{"formula": "B1 lead selenide", "xc": "RPBE", "volume [Å³ per atom]": 31.0, "observed": "volume 28.71 Å³/atom (diffraction)"}